{"formula": "ordered Hf₀.₅Ti₀.₅SSe", "sg": "C2", "case": "same cell size and shape as HfSnS₂Se₂", "xc": "HSEsol", "calculated lowest direct band-gap energy E_dir [eV]": 2.447}
{"formula": "Al₃B₄N₇", "sg": "Cm", "case": "at p = 8 GPa", "xc": "HSE06@PBE", "calculated lowest direct band-gap energy E_dir [eV]": 4.170}
{"formula": "portlandite (CaH₂O₂)", "case": "biaxial ε∥ = +3%, (0001) plane", "xc": "PBEsol+D3(BJ)", "calculated lowest direct band-gap energy E_dir [eV]": 3.862}
{"formula": "ordered In₀.₅Al₀.₅N", "sg": "P3m1", "case": "at p = 6 GPa", "xc": "B3LYP", "calculated lowest direct band-gap energy E_dir [eV]": 2.557, "measured": "In0.5Al0.5N (alloy, wurtzite, P63mc): optical gap 2.56 eV (film, sputtered on sapphire, degenerate n-type 10^20-10^21 cm-3, Burstein-Moss shifted)"}
{"formula": "ordered YBiSe₁.₅Te₁.₅", "sg": "Cm", "case": "biaxial ε∥ = -3%, (100) plane", "xc": "MS2", "calculated lowest direct band-gap energy E_dir [eV]": 1.146}
{"formula": "AgInPBr", "sg": "I2₁2₁2₁", "case": "at p = 2 GPa", "xc": "HSEsol", "calculated lowest direct band-gap energy E_dir [eV]": 1.334}
{"formula": "SnBi₂Te₄", "case": "2D sheet", "xc": "WC", "calculated lowest direct band-gap energy E_dir [eV]": 0.914}
{"formula": "In₄GaAlP₆", "sg": "Pm", "case": "uniaxial ε_[100] = +3%, ε⊥ = 0", "xc": "HSE06@PBE", "calculated lowest direct band-gap energy E_dir [eV]": 1.280}
{"formula": "Na₂HCl", "sg": "R3̄m", "case": "biaxial ε∥ = +2%, (0001) plane", "xc": "HSE06@PBE", "calculated lowest direct band-gap energy E_dir [eV]": 5.057}
{"formula": "ordered InTe₀.₅S₀.₅", "sg": "Fmmm", "case": "uniaxial strain ∥ [001]: +1.6%", "xc": "AM05", "remark": "doubtful: the gap is so narrow that the bands may be crossed or inverted", "calculated lowest direct band-gap energy E_dir [eV]": 0.045}
{"formula": "zinc-blende GaSb", "xc": "HSE06", "calculated lowest direct band-gap energy E_dir [eV]": 0.246, "measured": "band gap 0.81 eV (zincblende, 4 K)"}
{"formula": "ordered Ge₀.₀₆₂₅Si₀.₉₃₇₅", "sg": "Amm2", "case": "biaxial ε∥ = -1.6%, (010) plane", "xc": "PBE", "calculated lowest direct band-gap energy E_dir [eV]": 0.298}
{"formula": "LaAgOS", "sg": "P4/nmm", "xc": "HSE06@PBE", "calculated lowest direct band-gap energy E_dir [eV]": 2.390}
{"formula": "fluorite TiO₂", "xc": "GW (G0W0 from PBE)", "calculated lowest direct band-gap energy E_dir [eV]": 2.822, "measured": "TiO2 (anatase, I41/amd): smallest direct gap 3.5 eV"}
{"formula": "ordered In₀.₄Ga₀.₆P₀.₈As₀.₂", "sg": "Imm2", "xc": "r²SCAN", "calculated lowest direct band-gap energy E_dir [eV]": 1.088}
{"formula": "scheelite CaWO₄", "case": "-3% biaxial strain in (001), no Poisson relaxation", "xc": "HSE06@PBE", "calculated lowest direct band-gap energy E_dir [eV]": 5.829}
{"formula": "PbSnSSe", "sg": "P6̄m2", "case": "at p = 2 GPa", "xc": "r2SCAN+rVV10", "remark": "doubtful: the gap is so narrow that the bands may be crossed or inverted", "calculated lowest direct band-gap energy E_dir [eV]": 0.852}
{"formula": "LuNbP₂I₂", "sg": "Pm", "case": "biaxial ε∥ = +3%, (100) plane", "xc": "PBE+D3(BJ)", "calculated lowest direct band-gap energy E_dir [eV]": 1.149}
{"formula": "SrAl2ZrO6", "sg": "Imm2", "case": "+0.8% biaxial strain in the (001) plane", "xc": "HSE06@PBE", "calculated lowest direct band-gap energy E_dir [eV]": 5.484}
{"formula": "HfZrSe4", "sg": "P-3m1", "xc": "PBE0@PBE", "calculated lowest direct band-gap energy E_dir [eV]": 2.681}
{"formula": "Cs₄ZrSnI₁₂", "sg": "R3̄m", "xc": "HSE06@PBE", "calculated lowest direct band-gap energy E_dir [eV]": 1.365}
{"formula": "CaCo2O4", "sg": "Fd-3m", "xc": "r²SCAN", "calculated lowest direct band-gap energy E_dir [eV]": 1.876}
{"formula": "BiSbSeTe₂", "sg": "C2/m", "case": "biaxial ε∥ = +0.8%, (100) plane", "xc": "GLLB-SC", "calculated lowest direct band-gap energy E_dir [eV]": 0.304}
{"formula": "GaAl2B3N6", "sg": "Amm2", "xc": "MS2", "calculated lowest direct band-gap energy E_dir [eV]": 2.622}
{"formula": "WTe2", "case": "sheet, +3% uniaxial strain along a shortest lattice vector", "xc": "HSE06@PBE", "calculated lowest direct band-gap energy E_dir [eV]": 1.472}
{"formula": "ordered MgSn₀.₅Si₀.₅N₂", "sg": "I4̄", "case": "-3% biaxial strain in (001), no Poisson relaxation", "xc": "HSE06@PBE", "calculated lowest direct band-gap energy E_dir [eV]": 4.045}
{"formula": "ordered In₀.₇₅Ga₀.₂₅Se₀.₇₅S₀.₂₅", "sg": "P3m1", "case": "biaxial ε∥ = +1.5%, (0001) plane", "xc": "HSE06@PBE", "calculated lowest direct band-gap energy E_dir [eV]": 0.820}
{"formula": "Ge2Sc2S5", "sg": "P-3m1", "case": "on the lattice of Ge2Ga2S5", "xc": "HSE06", "calculated lowest direct band-gap energy E_dir [eV]": 1.284}
{"formula": "GeSi3", "sg": "R3m", "xc": "GW (G0W0 from PBE)", "calculated lowest direct band-gap energy E_dir [eV]": 1.763}
{"formula": "HfTiO4", "sg": "P-4m2", "xc": "GW (G0W0 from PBE)", "calculated lowest direct band-gap energy E_dir [eV]": 3.977}
{"formula": "ordered InP₀.₆As₀.₄", "sg": "Cm", "xc": "PBEsol", "remark": "doubtful: the gap is so narrow that the bands may be crossed or inverted", "calculated lowest direct band-gap energy E_dir [eV]": 0.141, "measured": "InP0.6As0.4 (alloy, F-43m): band gap 0.93 eV (film, 4 K, photoluminescence)"}
{"formula": "Ta₂O₅", "sg": "Pbam", "case": "+1.12% shear deformation between [010] and [100]", "xc": "HSE06@PBE", "calculated lowest direct band-gap energy E_dir [eV]": 4.824, "measured": "unstrained Ta2O5 (Amm2): band gap 4.0 eV (powder, diffuse reflectance)"}